tetragonal Pd$_{5}$PbSi (P4/mmm) by r2SCAN meta-GGA => energy of formation -0.50 eV per atom
tetragonal Ta$_{5}$As$_{4}$ (I4/m) by phonons alone in r2SCAN, at 300 K => mean free path of electrons at 300 K in r2SCAN 6.8 nm
orthorhombic SrNi$_{2}$Ge (Cmcm) by r2SCAN meta-GGA => share of sunlight that a flat surface absorbs 46 %, plasmonic quality −ε1/ε2 at 633 nm 0.15, reflectance at 633 nm 55 %, transmittance of daylight through a film 10 nm thick 32 %, contrast of the reflectance between polarisations at 633 nm 11 points, ratio of the second-greatest to the greatest of the three principal plasma energies 0.97
orthorhombic TiNiSi (Pnma) by r2SCAN meta-GGA => volume 12.9 Å³ per atom [expt.: volume 13.19 Å³/atom (diffraction)]
YbNiPH (P4/nmm) by DFT (PBEsol) => phonon-limited resistivity at 300 K along the best direction 17.21 μΩ cm, ratio of the highest to the lowest resistivity by direction 1.76, phonon-limited resistivity at 77 K by Ziman's formula 2.71 μΩ cm, rise of the phonon-limited resistivity with temperature at 300 K 0.39 % per K, Drude lifetime of the electrons at 300 K 16.7 fs, plasma energy in PBEsol 3.81 eV
monoclinic TiSnO$_{4}$ (P2/c), gap: HSE06, wavelength: 589, thickness: 500 by r2SCAN with independent particles and HSE06's gap => electronic permittivity by independent particles 4.70
BiNbO4 (P-1) by HSE06 hybrid DFT => theoretical band gap 3.85 eV [expt.: optical gap 3.36 eV (at an unstated temperature, by diffuse reflectance, on a polycrystal)]
rhombohedral KVBr$_{6}$ (R-3) by r2SCAN+rVV10 => density 4.13 g/cm³, energy above competing phases 59 meV/atom, cohesive energy 2.88 eV/atom
Zr$_{2}$SnC MAX phase by r2SCAN+rVV10 => volume 17.9 Å³ per atom
sulvanite Cu$_{3}$NbSe$_{4}$ (P-43m) by r2SCAN's bands fitted to HSE06's (with spin-orbit coupling) => band gap of the bands used, in HSE06 with spin-orbit coupling 2.23 eV
trigonal ordered GeTe$_{0.25}$Se$_{0.75}$ (P3m1) by r2SCAN+D4 => net moment 0.00 μB per atom
orthorhombic Au$_{4}$SnSb$_{3}$ (Imm2) by r2SCAN meta-GGA => volume 23.6 Å³ per atom
CuTi3O3 (Pm-3m) by r2SCAN meta-GGA => volume 10.7 Å³ per atom
tetragonal ordered Ge$_{0.5}$Si$_{0.5}$S$_{2}$ (I-4) by DFT-LDA => depth of absorption at 30.4 nm by TDDFT 198.0 nm, depth of absorption at 58.4 nm by TDDFT 21.7 nm, reflectance at 30.4 nm by TDDFT 0.21 %, reflectance at 58.4 nm by TDDFT 8.9 %, depth of absorption at 30.4 nm over that at 58.4 nm 9.1
rhombohedral Ca$_{2}$Pd$_{3}$Be (R-3m) by r2SCAN meta-GGA => density 6.46 g/cm³, energy above competing phases 25 meV/atom, cohesive energy 4.01 eV/atom, states at Fermi level 0.30 per eV per atom
tetragonal RbClF$_{2}$ (I4/mcm) by r2SCAN+rVV10 => energy of formation -1.84 eV per atom
cubic TaTc$_{2}$Si (Fm-3m) by r2SCAN meta-GGA => volume 14.4 Å³ per atom
orthorhombic HBO$_{2}$ (Pmn2$_{1}$) by r2SCAN meta-GGA => energy of formation -1.86 eV per atom [expt.: HBO2 (phase not stated): formation enthalpy -794.25 kJ/mol (298.15 K)]
KAuS (Cmcm) by r2SCAN+rVV10 with independent particles and HSE06's gap => electronic permittivity by independent particles 4.88, Abbe number 13.5, spread of the onset of absorption between polarisations 0.42 eV, limiting solar efficiency of a film 500 nm thick 1.7 %, absorption coefficient at 589 nm 0.00 per μm
Cu3NbTe3S (R3m), temperature: 300 by Boltzmann equation in PET-OMAD (on a structure that the potential relaxed and DFT didn't) => mean lattice thermal conductivity at 300 K by the Boltzmann equation in a learned potential 4.57 W/(m K)
α-LiGaO$_{2}$ by HSE06 hybrid DFT => theoretical band gap 5.92 eV [expt.: LiGaO2 (Pna21): band gap 5.2 eV]
triclinic MgAlS$_{4}$ (P-1) by r2SCAN meta-GGA => net moment 0.00 μB per atom
cubic OsIrP (F-43m) by r2SCAN meta-GGA => volume 14.2 Å³ per atom
Ra2TlBi2 (Immm) by r2SCAN+rVV10 => volume 41.3 Å³ per atom